{"formula": "AgCdTi4", "sg": "P4/mmm", "xc": "DFT-r2SCAN", "intrinsic resistivity at 300 K [μΩ-cm]": 46}
{"formula": "AlAg", "sg": "Pm", "measured": "AlAg (R-3m): volume 17.18 Å³/atom (diffraction)", "xc": "r2SCAN+SOC", "cell volume per atom [Å³ per atom]": 16}
{"formula": "CuTi2Ge", "sg": "P4/mmm", "case": "under biaxial strain of -0.5% in the (001) plane", "xc": "optPBE-vdW", "remark": "without LO-TO splitting", "highest optical phonon frequency at Γ [cm⁻¹]": 307}
{"formula": "ZrSc4O4", "sg": "I4/m", "case": "in the unit cell of Sc4ZrN4", "xc": "WC", "N(E) within ~0.2 eV of E_F [states/eV per atom]": 0.526}
{"formula": "AlNiPt2", "sg": "P4/mmm", "xc": "optPBE-vdW", "N(E) within ~0.2 eV of E_F [states/eV per atom]": 0.953, "average electron speed at the Fermi level [10⁵ m/s]": 2.775}
{"formula": "InSnAu2", "sg": "Fm-3m", "xc": "optB88-vdW", "N(E) within ~0.2 eV of E_F [states/eV per atom]": 0.420, "average electron speed at the Fermi level [10⁵ m/s]": 12.06}
{"formula": "KN3", "sg": "R-3m", "case": "+6.75% shear strain between [1-100] and [11-20]", "measured": "unstrained KN3 (I4/mcm): highest zone-centre phonon 2030 cm⁻¹ (powder, IR spectroscopy)", "xc": "DFT-PBEsol", "remark": "without LO-TO splitting", "highest optical phonon frequency at Γ [cm⁻¹]": 2134}
{"formula": "δ′-NbN", "case": "uniaxial strain ∥ [0001]: +1.6%, transverse dimensions constant", "xc": "HSE12", "N(E) within ~0.2 eV of E_F [states/eV per atom]": 0.108, "strain energy per atom [meV atom⁻¹]": 6.114, "uniaxial tensile stress (negative in compression) [GPa]": 11.44}
{"formula": "GaNi4Nb", "sg": "C2/m", "case": "+2% (010) biaxial strain, out-of-plane dimension fixed", "xc": "r2SCAN-L", "theoretical E_gap [eV]": 0.0}
{"formula": "ZnBaSi", "sg": "P6_3/mmc", "measured": "volume 26.90 Å³/atom (diffraction)", "xc": "DFT-PBEsol", "cell volume per atom [Å³ per atom]": 26}
{"formula": "Au2MgZn", "sg": "P4/mmm", "xc": "DFT (LDA)", "N(E) within ~0.2 eV of E_F [states/eV per atom]": 0.227}
{"formula": "TiMoCN", "sg": "R3m", "case": "at 7.5 GPa", "xc": "DFT-r2SCAN", "min. optical phonon freq. at Γ (imag. as negative) [cm⁻¹]": 170.9}
{"formula": "HfS3", "sg": "P2_1/m", "case": "+3% axial strain in the [100] direction", "xc": "optB88-vdW", "cell volume per atom [Å³ per atom]": 21}
{"formula": "In3SbS3", "sg": "Cm", "xc": "DFT (LDA)", "N(E) within ~0.2 eV of E_F [states/eV per atom]": 0.037}
{"formula": "AuAgBa2As2", "sg": "P-6m2", "xc": "DFT-PBEsol", "min. optical phonon freq. at Γ (imag. as negative) [cm⁻¹]": 57.75}
{"formula": "SnBeBaO4", "sg": "Cm", "xc": "DFT-r2SCAN", "cell volume per atom [Å³ per atom]": 16}
{"formula": "Ga5PdSc", "sg": "P4/mmm", "xc": "DFT-PBEsol", "min. optical phonon freq. at Γ (imag. as negative) [cm⁻¹]": 89.01}
{"formula": "AlInAg2S2Se2", "sg": "C2", "xc": "DFT-r2SCAN", "ΔH_f [eV/atom]": -0.7}
{"formula": "Al2GaInN4", "sg": "P-42m", "xc": "DFT-PBEsol", "theoretical E_g (direct) [eV]": 1.890}
{"formula": "MgCdHgTe3", "sg": "P-4m2", "xc": "DFT-PBEsol", "harmonic average of the effective mass of holes over crystal directions [m_e]": 0.163, "Hill shear modulus [GPa]": 13.13, "Hill-averaged Young's modulus [GPa]": 35.48, "elastic stiffness c11 [GPa]": 62.01, "elastic stiffness c12 [GPa]": 23.68}
{"formula": "InAgAuPd", "sg": "P4_2/mmc", "xc": "SevenNet-0 (machine-learned potential)", "min. optical phonon freq. at Γ (imag. as negative) [cm⁻¹]": 48.72}
{"formula": "MgAu5Al", "sg": "P4/mmm", "xc": "OFR2", "N(E) within ~0.2 eV of E_F [states/eV per atom]": 0.288}
{"formula": "AgZn2Nb", "sg": "P4/mmm", "xc": "DFT-HSE06", "min. optical phonon freq. at Γ (imag. as negative) [cm⁻¹]": 93.21}
{"formula": "IrRh2Co", "sg": "I-4m2", "xc": "DFT-r2SCAN", "ρ [g cm⁻³]": 14.24, "average nearest-neighbor distance [angstrom]": 2.651, "a-axis lattice constant [angstrom]": 3.791, "unit-cell edge length c [angstrom]": 7.416, "average distance from the Ir site to its 12 nearest neighbors [angstrom]": 2.661}
{"formula": "SnMgPb2Te4", "sg": "R3m", "xc": "DFT-PBEsol", "min. optical phonon freq. at Γ (imag. as negative) [cm⁻¹]": 43.20}
{"formula": "Zr3Sn", "sg": "P63/mmc", "xc": "DFT (LDA)", "N(E) within ~0.2 eV of E_F [states/eV per atom]": 0.809}
{"formula": "CuNbTi", "sg": "P4/nmm", "xc": "PET-OMat-S (machine-learned potential)", "elastic stiffness c44 [GPa]": 29.11, "Poisson's ratio (Hill)": 0.380, "speed of sound (longitudinal, polycrystalline) [km s⁻¹]": 5.035, "speed of sound (shear waves, polycrystal) [km s⁻¹]": 2.213, "Debye temperature (elastic) [K]": 296.9}
{"formula": "K2FrF3", "sg": "P-3m1", "case": "uniaxial strain ∥ [0001]: +2.4%, transverse dimensions constant", "xc": "PBEsol+SOC", "theoretical E_g (direct) [eV]": 5.012}
{"formula": "Cd3STe2", "sg": "C2", "case": "in the unit cell of Hg3STe2", "xc": "OFR2", "N(E) within ~0.2 eV of E_F [states/eV per atom]": 0.041}
{"formula": "Nb3V2Cr", "sg": "Cmmm", "case": "+3.6% biaxial strain in the (001) plane", "xc": "DFT-r2SCAN", "N(E) within ~0.2 eV of E_F [states/eV per atom]": 1.374, "strain energy per atom [meV atom⁻¹]": 28.09, "average of the two in-plane principal stresses (tension taken as positive) [GPa]": 8.285}
{"formula": "TiHf3O8", "sg": "C2/m", "xc": "DFT-HSE06", "ρ [g cm⁻³]": 8.212, "average nearest-neighbor distance [angstrom]": 2.011, "a-axis lattice constant [angstrom]": 9.517, "unit-cell edge length b [angstrom]": 6.319, "unit-cell edge length c [angstrom]": 4.784, "β (conventional cell) [°]": 90.09}
{"formula": "PbSnSeTe", "sg": "R3m", "xc": "revPBE0", "theoretical E_g (direct) [eV]": 0.886}